DFT-r2SCAN gives a neutral Sc vacancy (V_Sc) (15-fold site) in Sc5As3 (#193) (calculated in a cell of 48 atoms) a mean radial displacement of the defect's first coordination shell (positive outward) of -0.024 Å and a maximum change in position of a host atom of 0.159 Å.

SCAN predicts that substitutional Br on the O site (Br_O) (next to 1 Ge and 2 Si) in ordered Ge0.5Si0.5O2 (#65) (on 1 of 16 sublattice sites) has a total magnetization of the cell of 0.971 Bohr magnetons and a largest local magnetic moment (spin contribution) of 0.383 Bohr magnetons.

When CuGeO3 (Pmma) is measured, the band gap is 3.5 eV (orthorhombic chain germanate, optical absorption). HSE06+D3(BJ) predicts that orthorhombic CuGeO3 (Pmma) (remark: not the ground state) has a calculated widest gap in the density of states around E_F of 3.352 eV, a calculated occupied-unoccupied gap of 3.352 eV and a largest local magnetic moment (spin contribution) of 0.775 Bohr magnetons.

AM05 gives substitutional As on the O site (As_O) in rutile SnO2 (As doping level: 3.12%) a total magnetization of the cell of 0.926 Bohr magnetons and a largest local magnetic moment (spin contribution) of 0.366 Bohr magnetons.

DFT-PBEsol predicts that the (100) Co4Fe5 surface (#139) (8.4 Å slab) has a DOS within ~0.2 eV of E_F of 0.866 states/eV per atom, a spin polarization near E_F of -52.41 % and a largest local magnetic moment (spin contribution) of 2.865 Bohr magnetons.

DFT (LDA) gives neutral Pt on the Ca site (Pt_Ca) in CuPt3Ca2 (#166) (24-atom supercell, elemental reference states) a formation energy E_f of 2.1 eV.

DFT-r2SCAN predicts that Co3RuSi8 (#69) has a DOS within ~0.4 eV of E_F of 0.410 states/eV per atom.

HISS predicts that Pb5Sn3Ru (#38) (remark: doubtful: the cell and its end members may not have kept one structure) has a RuSn8–RuPb8 mixing energy (P-62m endmembers as reference) of 17.27 meV per atom.

DFT-r2SCAN predicts that Al2Ga4PSb5 (#146) has an average electron effective mass of 0.05 m₀.

DFT (LDA) predicts that the (100) ordered In0.5Ga0.5S0.5Se0.5 surface (#10) (14.2 Å slab) (remark: doubtful: it includes the strain energy of another functional's geometry) has a surface formation energy of 0.8 J/m^2.

SOGGA predicts that ordered InP0.75As0.25 (#156) (remark: doubtful: it includes the strain energy of another functional's geometry) has an E_f of -0.1 eV/atom.

DFT-PBEsol predicts that AuKC2 (#123) has a G_H of 19.69 GPa, a Hill Young's modulus E_H of 50.68 GPa, a C11 of 27.48 GPa, a C12 of 14.29 GPa, a C13 of 1.02 GPa and a C33 of 446.9 GPa.

DFT-HSE06 predicts that the (100) Au3Ge2 surface (#2) (4.9 Å slab) has a calculated energy gap of 0.0 eV.

DFT-HSE06 predicts that the (110) MoV surface (#227) (10.8 Å slab) has a calculated energy gap of 0.0 eV.

HSE03 gives the (001) surface of La3FeC3 (Cmcm) (13.6 Å film) a DOS within ~0.2 eV of E_F of 0.327 states/eV per atom, a spin polarization near E_F of 9.40 % and a largest local magnetic moment (spin contribution) of 1.821 Bohr magnetons.

DFT-r2SCAN predicts that the (100) AgYS2 surface (#5) (13.3 Å slab) has an E_vac − E_CBM of 4.2 eV.

r2SCAN+D3(BJ) gives CuSrTeO6 (#149) a DOS within ~0.4 eV of E_F of 0.285 states/eV per atom, a spin polarization near E_F of 92.31 % and a largest local magnetic moment (spin contribution) of 0.543 Bohr magnetons.

DFT-r2SCAN predicts that a (010) thin film of BaSi2 (approximately 8 Å thick, with Sr on the outermost Ba sites) has a work function φ of 3.9 eV.

optPBE-vdW gives substitutional N on the O site (N_O) (site 3 of 3) in beta-Li3PO4 (#31) (on 1 of 16 sublattice sites) a substitution energy of 5.5 eV.

r2SCAN+rVV10 gives Ga2Mn2Si (#164) a DOS within ~0.2 eV of E_F of 0.455 states/eV per atom, a spin polarization near E_F of -38.10 % and a largest local magnetic moment (spin contribution) of 2.543 Bohr magnetons.

DFT-HSE06 gives ordered Zn2Si2Bi3Sb0.5P0.5 (#1) (remark: doubtful: it includes the strain energy of another functional's geometry) a Zn2Si2Bi3Sb–Zn2Si2Bi3P mixing energy (C2 endmembers as reference) of 7.997 meV per atom.

DFT-PBEsol gives substitutional Pb on the Ag site (Pb_Ag) in TaAg3SSe3 (#160) (on 1 of 12 sublattice sites) a total magnetization of the cell of 0.997 Bohr magnetons and a largest local magnetic moment (spin contribution) of 0.159 Bohr magnetons.

DFT-PBEsol gives the (11-20) Ni2FeMn surface (#160) (6.1 Å slab) (remark: doubtful) a net magnetic moment μ of 0.8 Bohr magnetons per atom.

DFT-r2SCAN predicts that substitutional Mg on the Cu site (Mg_Cu) in CuSbF6 (#163) (on 1 of 6 sublattice sites) has a DOS within ~0.4 eV of E_F of 0.140 states/eV per atom.